DFT results

HSE06 hybrid DFT run on BeZnS₂ (#156) finished: computed Eg (direct) = 4.48 eV
HSE06 hybrid DFT run on LiAgI2 (R-3m) finished: computed Eg (direct) = 3.37 eV
HSE06 hybrid DFT run on rhombohedral AlBiO₃ (#161) finished: computed Eg (direct) = 4.09 eV
HSE06 hybrid DFT run on Al₂Ga₂SeS₅ (#7) finished: computed Eg (direct) = 3.14 eV
HSE06 hybrid DFT run on delafossite CuTaN2 (R-3m) finished: computed Eg (direct) = 1.75 eV
HSE06 hybrid DFT run on NaOH (Pbcm) finished: computed Eg (direct) = 5.39 eV
r2SCAN+rVV10 run on CdLi₂SiS₄ (#121) finished: computed Eg (direct) = 3.37 eV [experiment: CdLi2SiS4 (Pmn21): band gap = 3.76 eV]
HSE06 hybrid DFT run on anatase TiO2 (I41/amd) finished: computed Eg (direct) = 3.99 eV [experiment: smallest direct gap = 3.5 eV (anatase)]
HSE06 hybrid DFT run on Y₂O₂Se (#164) finished: computed Eg (direct) = 3.42 eV
r2SCAN meta-GGA run on PuNpO₆ (#2) finished: computed Eg (direct) = 1.13 eV
HSE06 hybrid DFT run on InCsS₂ (#15) finished: computed Eg (direct) = 3.53 eV
HSE06 hybrid DFT run on Pt₂Tl₂O₇ (#227) finished: computed Eg (direct) = 2.00 eV
r2SCAN meta-GGA run on cubic CrN finished: computed Eg (direct) = 0.64 eV
HSE06 hybrid DFT run on AgCs₂SbBr₆ double perovskite (#225) finished: computed Eg (direct) = 2.66 eV
r2SCAN meta-GGA run on half-Heusler ZrPdGe (F-43m) finished: computed Eg (direct) = 1.47 eV
HSE06 hybrid DFT run on B₂SeS (#164) finished: computed Eg (direct) = 3.83 eV
HSE06 hybrid DFT run on body-centered tetragonal ZnO finished: computed Eg (direct) = 2.56 eV [experiment: ZnO (wurtzite, P63mc): band gap = 3.37 eV]
HSE06 hybrid DFT run on CaF₂ (#225) finished: computed Eg (direct) = 9.80 eV [experiment: smallest direct gap = 11.7 eV (fluorite, single crystal, Γ15-Γ1 interband transition, above exciton peak, reflection spectra)]
r2SCAN meta-GGA run on ZnBaOS (#186) finished: computed Eg (direct) = 2.88 eV
HSE06 hybrid DFT run on rosiaite-type PbSb₂O₆ finished: computed Eg (direct) = 3.71 eV
HSE06 hybrid DFT run on rhombohedral BS finished: computed Eg (direct) = 4.27 eV
HSE06 hybrid DFT run on Ba2ZnAs2 (Ibam) finished: computed Eg (direct) = 1.32 eV
HSE06 hybrid DFT run on GaPbF₇ (#74) finished: computed Eg (direct) = 5.21 eV
HSE06 hybrid DFT run on CsSb₄O₆Cl (#191) finished: computed Eg (direct) = 3.97 eV